1. tetragonal Y4HfRh5 [#123], under uniaxial strain of +1.5% in the [001] direction, other dimensions fixed: DFT (r2SCAN) density of states within about 0.2 eV of the Fermi energy 0.460 states/eV per atom, uniaxial tensile stress (negative in compression) 3.202 GPa
2. HgHO [C2/m]: vdW-DF2 frequency of the lowest Γ-point optical mode (negative values denote imaginary frequencies) 26.64 cm-1
3. PtIn2GeO6 [R3], +1.2% uniaxial strain along [0001]: HISS+SOC (remark: doubtful: the cell isn't fully relaxed) calculated minimum direct band gap 1.248 eV, uniaxial tensile stress (negative in compression) 7.644 GPa
4. triclinic C18H10Cl2O2Se2 [#2], under 1 GPa pressure: r²SCAN+D3(BJ) (remark: doubtful) mh* (harmonic average over directions) 4.903 mₑ
5. orthorhombic Ti2SiGeO8 [#51], at the lattice parameters of Sn2SiGeO8: hybrid DFT (HSE06) mean distance to the closest neighbouring atom 1.910 angstrom, average distance from the Ti site to its 6 nearest neighbors 1.991 angstrom
6. tetragonal Fe3B [#121]: MACE-MPA-0 (machine-learned potential) VRH shear modulus G 104.1 GPa, VRH Young's modulus 265.8 GPa, elastic stiffness coefficient c11 289.8 GPa, elastic stiffness coefficient c12 183.1 GPa, elastic stiffness coefficient c13 116.8 GPa, elastic stiffness coefficient c33 371.7 GPa [lab value: Fe3B (amorphous): Young's modulus 175.5 GPa (293 K)]
7. monoclinic PbSn5Se6 [#12]: WC mean atomic volume 27.3 A^3/atom
8. orthorhombic In2S3 [#62]: HSEsol calculated minimum direct band gap 2.252 eV [lab value: In2S3 (β, I41/amd): smallest direct gap 2.03 eV (300 K, optical)]
9. Au2NiSn [R3m], +5.4% shear strain between [1-100] and [0001]: hybrid DFT (HSE06) density of states within about 0.2 eV of the Fermi energy 0.380 states/eV per atom, ⟨vF⟩ 8.618 10⁵ m/s, strain energy 2.033 meV atom⁻¹, stress in shear 0.731 GPa
10. tetragonal CoCuAs [#129]: DFT-PBEsol frequency of the lowest Γ-point optical mode (negative values denote imaginary frequencies) 94.35 cm-1
11. tetragonal Al2Cu [#139]: hybrid DFT (HSE06) mean atomic volume 14.6 A^3/atom [lab value: Al2Cu (I4/mcm): volume 14.96 Å³/atom (diffraction)]
12. TaMoS2Se2, freestanding sheet, uniaxial Δa/a0 = +1%, with a the shortest lattice vector: hybrid DFT (HSE06) density of states within about 0.2 eV of the Fermi energy 0.259 states/eV per atom, strain energy 1.643 meV atom⁻¹, uniaxial stress (tension positive) 1.242 N/m